Calculated properties

We ran r2SCAN+SOC on SrAu₂Ga₂ (No. 129) (at 4 GPa) and found that its atomic volume is 20.2 Å³ per atom.
When Mn₄PAs₃ (No. 6) (+2.4% uniaxial strain along [001]) is calculated with GGA-PBEsol, the DOS near EF (about ±0.2 eV) is 0.548 states/eV per atom, the spin polarization near the Fermi level is -53.05 %, the highest spin moment of any atom is 1.648 μB, the strain energy is 4.988 meV atom⁻¹ and the uniaxial normal stress (compression negative) is 5.043 GPa.
We ran MACE-MPA-0 (machine-learned potential) on Ti₅Si (No. 65) (at 5 GPa) and found that its atomic volume is 15.5 Å³ per atom.
We ran PET-OMat-S (machine-learned potential) on Mn₂Pt₂Ni₇ (No. 12) and found that its formation energy per atom is -0.07 eV/atom.
We ran PET-OMat-S+D3(BJ) (machine-learned potential) on CTe2 (Pbcn) and found that its atomic volume is 31.0 Å³ per atom.
We ran HSEsol on KZnCoH6 (P312) and found that its electron effective mass m* is 1.28 mₑ.
We ran AM05 on YSi2 (P6/mmm) (+1.12% shear strain between [1-100] and [11-20]) and found that its DOS near EF (about ±0.2 eV) is 0.579 states/eV per atom and its mean magnitude of the group velocity on the Fermi surface is 6.980 10⁵ m/s.
We ran r2SCAN+D4 on C₅H₁₀N₂Te₂ (No. 15) (at 2 GPa) (remark: doubtful: the cell isn't fully relaxed) and found that its atomic volume is 9.6 Å³ per atom.
When Sc2Pt2Ge3 (Cmcm) is calculated with BLYP, the DOS near EF (about ±0.4 eV) is 0.420 states/eV per atom.
We ran LDA on BeAg₂SnTe₄ (No. 1) (remark: doubtful: it includes the strain energy of another functional's geometry) and found that its total-energy difference E − E(ordered I4̄2m) is 4.418 meV atom⁻¹.
When Ti₃NbSe₈ (No. 164) is calculated with MACE-MPA-0 (machine-learned potential) (remark: doubtful: it includes the strain energy of another functional's geometry), the formation energy per atom is -1.03 eV/atom.
When Ge₇Si (No. 115) (+1% uniaxial strain along [100]) is calculated with GGA-PBEsol (remark: without LO-TO splitting), the highest optical phonon frequency at Γ is 384 cm^-1.
We ran RPA@r2SCAN on BiTe (No. 194) and found that its formation energy per atom is 0.25 eV/atom. Measurements on BiTe (P-3m1) find a formation enthalpy of -34 kJ/mol (298 K, EMF of concentration cells).
When RhPd (I41/amd) is calculated with TM, the DOS near EF (about ±0.2 eV) is 1.699 states/eV per atom and the mean magnitude of the group velocity on the Fermi surface is 3.005 10⁵ m/s.
We ran HISS on SrPbO3 (R-3c) (on the lattice of SrTiO3) and found that its calculated minimum vertical band gap is 3.519 eV. When unstrained SrPbO3 (Pnma) is measured, the band gap is 1.76 eV (optical).
When CsNiO2 (Cmcm) (spins alternating (010) planes) is calculated with PBEsol+SOC, the net magnetization is 0.00 μB/atom.